Computed values

Crystal	Symmetry	System	expt.	Theory	Remark	Top optical phonon [cm-1]
10H-silicon carbide	P3m1	under 8 GPa	SiC (3C (zinc blende), F-43m) at ambient pressure: highest zone-centre phonon = 797.5 cm⁻¹ (292 K, FTIR reflectance)	DFT (PBEsol)	without LO-TO splitting	977